compound	space group	system	functional	remark	result	observed
ordered La4As2.5P0.5	I-4, #82	K_La (9-fold site), 1 out of 16	LDA	-	electronic density of states near the Fermi level (within about 0.4 eV) 0.810 states/eV per atom	-
Ti2Si	I4/mcm	Zn substituting for Si, 1 in 8	GGA-PBEsol	-	electronic density of states near the Fermi level (within about 0.4 eV) 0.803 states/eV per atom	-
CHf3N6Ti4	R3m, #160	-	HSE	-	electronic density of states near the Fermi level (within about 0.4 eV) 0.282 states/eV per atom	-
ordered Hf3In0.5Al0.5	P4/mmm, #123	-	vdW-DF3-opt2	-	electronic density of states near the Fermi level (within about 0.4 eV) 0.831 states/eV per atom	-
S5Se5Ta2W3	Cm, #8	-	HSE06+D3(BJ)	-	electronic density of states near the Fermi level (within about 0.4 eV) 0.144 states/eV per atom	-
1T-titanium diselenide	-	-	r²SCAN	-	electronic density of states near the Fermi level (within about 0.4 eV) 0.299 states/eV per atom	-
ordered CaIrGa0.5Al0.5	C2/c, #15	Ag_Ir, 1 out of 8	r²SCAN	-	electronic density of states near the Fermi level (within about 0.4 eV) 0.419 states/eV per atom	-
La5Pt2Sn	Fmmm, #69	V_La⁰ (site 1 of 3), simulation box of 32 atoms	GGA-PBEsol	-	electronic density of states near the Fermi level (within about 0.4 eV) 1.041 states/eV per atom	-
Cu2SiTe4	I-42m, #121	V_Cu⁰, simulation box of 35 atoms	r²SCAN	-	electronic density of states near the Fermi level (within about 0.4 eV) 0.649 states/eV per atom	-
Ga4Ir2Sr3	C2/m, #12	La_Sr (15-fold site), 1 out of 12	GGA-PBEsol	-	electronic density of states near the Fermi level (within about 0.4 eV) 0.587 states/eV per atom	-
Co2FeSi	Fm-3m	-	GGA-PBEsol	-	electronic density of states near the Fermi level (within about 0.4 eV) 1.109 states/eV per atom; electron spin polarization in an energy window around EF -66.33 %; maximum atom-resolved spin moment 2.733 μ_B	ordered moment 2.6 μB (L2_1 full Heusler, for Fe, 300 K, XMCD at L2)
Ru6Si5Ti	C2/m, #12	V_Si⁰ (site 3 of 3), simulation box of 36 atoms	HSEsol	-	electronic density of states near the Fermi level (within about 0.4 eV) 0.153 states/eV per atom	-
B3Ru2	P6_3/mmc, #194	Pd_Ru, Pd doping level: 25%	GGA-PBEsol	-	electronic density of states near the Fermi level (within about 0.4 eV) 0.301 states/eV per atom	-
ordered ZrIn0.5Al0.5	I-4m2, #119	Ti_Zr (site 1 of 2), 1 out of 18	r²SCAN	-	electronic density of states near the Fermi level (within about 0.4 eV) 0.577 states/eV per atom	-
In3S4	I4_1/amd, #141	Ni_In (6-fold site), 1 out of 12	N12	-	electronic density of states near the Fermi level (within about 0.4 eV) 0.176 states/eV per atom; electron spin polarization in an energy window around EF -3.34 %	-
CaGe3Mg4	P4/mmm, #123	-	rev-vdW-DF2	-	electronic density of states near the Fermi level (within about 0.4 eV) 0.188 states/eV per atom	-
As2LaO8Sr	I-4, #82	Sn_As (site 1 of 2), 1 out of 4	r²SCAN	-	electronic density of states near the Fermi level (within about 0.4 eV) 0.842 states/eV per atom	-
Mn2IrRhCo2Al2	P-4m2	-	r²SCAN+rVV10	-	electronic density of states near the Fermi level (within about 0.4 eV) 0.601 states/eV per atom; electron spin polarization in an energy window around EF 33.44 %; maximum atom-resolved spin moment 3.268 μ_B	-
AsCuMg	P3m1, #156	V_As⁰ (next to 6 Cu and 1 Mg), simulation box of 54 atoms	TM	doubtful: the average over energy may be far from the value at the Fermi level itself, and can even change the other way	electronic density of states near the Fermi level (within about 0.4 eV) 0.142 states/eV per atom	-
Ge2Sn	Cm, #8	Sb_Ge (site 6 of 8), 1 out of 24	r²SCAN+SOC	-	electronic density of states near the Fermi level (within about 0.4 eV) 0.176 states/eV per atom	-
RuSi2TiV	Pmc2_1, #26	-	WC	-	electronic density of states near the Fermi level (within about 0.4 eV) 0.852 states/eV per atom	-
Ag3SbTe4	C2/m, #12	Po_Te (next to 4 Ag and 2 Sb), 1 out of 12	SCAN+rVV10	-	electronic density of states near the Fermi level (within about 0.4 eV) 0.418 states/eV per atom	-
MgSc2Sn	P4/mmm, #123	Sc_Sn⁰, simulation box of 32 atoms	HSE12s	-	electronic density of states near the Fermi level (within about 0.4 eV) 0.794 states/eV per atom	-
Si5Sn	Cmc2_1, #36	In_Si (site 2 of 5), 1 out of 30	r²SCAN	-	electronic density of states near the Fermi level (within about 0.4 eV) 0.091 states/eV per atom	-